Simulation summary

Task: estimate the DFT-PBE result for CrB-type YGe.
Answer: volume 22.9 Å³/atom

Q: What does DFT-r2SCAN give for MgMnRh₂ (P4/mmm, no. 123)?
A: The density is 8.34 g/cm³, the energy above competing phases is -9 meV/atom, the cohesive energy is 4.42 eV/atom and the states at Fermi level is 0.55 per eV per atom.

Task: estimate the r2SCAN+rVV10 result for 2H-BaMnO₃ (P6₃/mmc, no. 194).
Answer: largest atomic moment 2.38 μB, magnetisation 0.00 T and lead of parallel spins over the best other order -168 meV per magnetic atom
In the lab, it shows an ordered moment of 1.31 μB (for Mn, 1.7 K, neutron powder diffraction).

Q: What does DFT-r2SCAN give for CdS2O7 (C2)?
A: The density is 3.42 g/cm³, the energy above competing phases is 16 meV/atom and the cohesive energy is 4.09 eV/atom.

Task: estimate the DFT-r2SCAN result for half-Heusler CePtBi.
Answer: density 11.16 g/cm³, energy above competing phases -97 meV/atom and cohesive energy 5.10 eV/atom

Task: estimate the r2SCAN+U result for CoRuO₄ (Cmmm, no. 65).
Answer: calculated band gap 0.00 eV

Task: estimate the r2SCAN+U result for VMoF6 (R-3).
Answer: volume 13.2 Å³/atom

Q: What does DFT-r2SCAN give for La₂LuFeO₆ (Cmc2₁, no. 36) (remark: the magnetic order is undecided)?
A: The largest atomic moment is 3.59 μB, the magnetisation is 0.40 T and the lead of parallel spins over the best other order is 0.0 meV per magnetic atom.

Task: estimate the DFT-r2SCAN result for K4Mn3FeTe8 (C2).
Answer: density 4.36 g/cm³, energy above competing phases 123 meV/atom, cohesive energy 2.93 eV/atom and states at Fermi level 0.42 per eV per atom

Q: What does DFT-r2SCAN give for CsNa₂AuTe₂ (I4/mmm, no. 139)?
A: The volume is 39.5 Å³/atom.

Q: What does HSEsol give for ordered Ba₀.₅Sr₀.₅I₂ (Pmc2₁, no. 26)?
A: The calculated least direct gap is 4.54 eV, the calculated band gap with spin-orbit coupling is 4.28 eV, the density is 4.54 g/cm³ and the energy above competing phases is 13 meV/atom.

Task: estimate the r2SCANh result for Rb2TiTeO6 (R3).
Answer: volume 15.8 Å³/atom

Task: estimate the r2SCAN+U+rVV10 fit to orders, Monte Carlo result for PdV2Br6 (P-31m) (transition: Néel).
Answer: Néel temperature by the fit to orders 149 K

Q: What does DFT-r2SCAN give for La2(SO4)3 (C222)?
A: The net magnetic moment is 0.00 μB/atom.

Q: What does r2SCAN+rVV10 give for TaWTe₄ (Pmn2₁, no. 31)?
A: The net magnetic moment is 0.00 μB/atom.

Q: What does r2SCAN+U give for Y₂MgMnO₆ (P2₁/c, no. 14) (remark: the magnetic order is undecided)?
A: The net magnetic moment is 0.30 μB/atom.